At the PET-OMat-S (machine-learned potential) level, Ni$_{2}$LaGe$_{2}$ (I4/mmm) (remark: without LO-TO splitting) shows a highest zone-center phonon of 233 cm⁻¹.

According to MACE-MPA-0 (machine-learned potential), MnVTa$_{2}$ (P2/m) ((001) biaxial strain, ε = +2%) has a volume of 16 Å³ per atom.

Measurements on unstrained SiO2 (C2221) find a volume of 15.08 Å³/atom (diffraction). At the PET-MAD-S 1.6 (machine-learned potential) level, orthorhombic tridymite (SiO$_{2}$) (C222$_{1}$) (uniaxial strain ∥ [100]: +0.75%) shows a volume of 15 Å³ per atom.

According to PET-OMAD-S (machine-learned potential), a sheet of GeSb2Se2Te2 (-0.75% biaxial strain in its plane) has an energy relative to the unstrained cell of 0.517 meV/atom and a mean in-plane stress, positive in tension of -0.550 N/m.

At the DFT (LDA) level, Pt$_{2}$TiZn (Fm$\bar{3}$m) shows a volume of 14 Å³ per atom.

According to DFT-PBE, zinc-blende GaP (F-43m) (-1% biaxial strain in the (001) plane) has an energy relative to the unstrained cell of 1.929 meV/atom and a mean in-plane stress, positive in tension of -1.385 GPa.

At the DFT-PBEsol level, WO$_{3}$ (P4/nmm) (-3% equibiaxial strain in (001), other strain components zero) (remark: doubtful) shows a hole mass (harmonic mean over directions) of 1.556 m_e and an energy relative to the unstrained cell of 45.84 meV/atom.

At the MACE-MPA-0 (machine-learned potential) level, Al$_{3}$GaSc$_{2}$N$_{6}$ (Cm) (remark: without LO-TO splitting) shows a highest zone-center phonon of 722 cm⁻¹.

According to HSE06@PBE, ordered Mg$_{0.75}$Zn$_{0.25}$Se (P$\bar{6}$m2) has a calculated band gap of 1.6 eV.

At the MS2 level, Bi$_{2}$AgS$_{3}$Br (P2$_{1}$/m) shows a hole mass (harmonic mean over directions) of 0.541 m_e.

According to PBE+D3(BJ), VPtSSe3 (P3m1) has a density of states within about 0.2 eV of the Fermi level of 0.460 states/eV per atom, a spin polarisation near the Fermi level of 76.56 % and a largest spin moment on one atom of 1.265 μB.

At the rev-vdW-DF2 level, SnF$_{4}$ (I4/mmm) ((001) biaxial strain, ε = -0.8%) shows an energy relative to the unstrained cell of 2.161 meV/atom and a mean in-plane stress, positive in tension of -2.352 GPa.

At the DFT-PBE level, CdZnO2 (P3m1) (+1.5% biaxial strain in the (0001) plane, other dimensions held) shows a mean distance to the nearest neighbour of 2.067 Å, a shortest distance from O to its first shell of neighbours of 1.984 Å and a longest distance from O to its first shell of neighbours of 2.256 Å.

According to PET-OMat-S+D3(BJ) (machine-learned potential), ordered Mg$_{0.5}$Zn$_{0.5}$O (P3m1) ((0001) biaxial strain, ε = +0.8%) (remark: without LO-TO splitting) has a highest zone-center phonon of 529 cm⁻¹.

According to DFT (r2SCAN), Ti$_{2}$ZrPb$_{3}$O$_{9}$ (Cmmm) (remark: doubtful) has a hole mass (harmonic mean over directions) of 0.511 m_e.

According to PET-OMAD-S+D3(BJ) (machine-learned potential), CdZnSe2 (R3m) (+3% biaxial strain in the (0001) plane, other dimensions held) (remark: without LO-TO splitting) has a highest zone-center phonon of 206 cm⁻¹.